1. half-Heusler TiIrAs (F-43m, cubic): SCAN V/N 17 Å^3/atom
2. Rb2AgTlI4 (P2/m), on the lattice of Rb2KTlI4: r2SCAN meta-GGA softest optical mode frequency at q = 0 (negative if unstable) -37.05 1/cm
3. indium aluminum phosphide InAlP2 (P3m1, trigonal), -1.5% uniaxial strain along [0001]: r2SCAN meta-GGA average lateral strain 0.320 %
4. In5AlN3P3 (P3m1, trigonal): PET-OMat-S (machine-learned potential) (remark: without LO-TO splitting) maximum zone-center phonon frequency (no LO-TO splitting) 665 1/cm
5. indium aluminum gallium selenide In2AlGaSe4 (P1, triclinic): DFT (PBEsol) softest optical mode frequency at q = 0 (negative if unstable) 10.84 1/cm
6. CaZnGeH (P4/nmm, tetragonal), on the lattice of CaNiGeH: DFT (PBEsol) ρ(300 K) 14 uOhm cm
7. ZrCuAg2 intermetallic (I4/mmm, tetragonal): DFT (PBEsol) DOS within ~0.2 eV of E_F 0.651 states/eV per atom, average band velocity magnitude at E_F 3.693 10⁵ m/s, VRH shear modulus G 32.23 GPa, polycrystalline Young's modulus (Hill) 89.40 GPa, stiffness matrix element C11 150.8 GPa, stiffness matrix element C12 120.4 GPa
8. zirconium bismuth antimonide Zr2BiSb (R3m, rhombohedral), -1.5% uniaxial strain along [0001]: HSE06 hybrid DFT V/N 25 Å^3/atom
9. magnesium cadmium zinc oxide Mg2CdZnO4 (I-42m, tetragonal): r2SCAN+D3(BJ) enthalpy of formation -2.1 eV atom⁻¹
10. PdIn2 intermetallic (I4/mcm, tetragonal): DFT (PBEsol) enthalpy of formation -0.4 eV atom⁻¹
11. Zr2TiTe6 (P-3m1): HSE06+D3(BJ) DOS within ~0.2 eV of E_F 0.263 states/eV per atom
12. yttrium silver telluride YAgTe2 (P-42_1m, tetragonal): DFT (PBEsol) V/N 28 Å^3/atom
13. francium potassium fluoride FrK2F3 (P-3m1, trigonal), -1.2% uniaxial strain along [0001]: PET-MAD-S 1.6 (machine-learned potential) V/N 22 Å^3/atom
14. CoPtGe2Si2 (R-3m, rhombohedral): DFT (PBEsol) enthalpy of formation -0.4 eV atom⁻¹
15. Sn3S5Te (P31m, trigonal): rVV10 enthalpy of formation -0.4 eV atom⁻¹
16. SrCu2O2 (I41/amd), +1.6% uniaxial strain along [110]: HSE06 hybrid DFT calculated minimum vertical band gap 3.130 eV; vs experiment: unstrained SrCu2O2 (I41/amd): band gap = 3.3 eV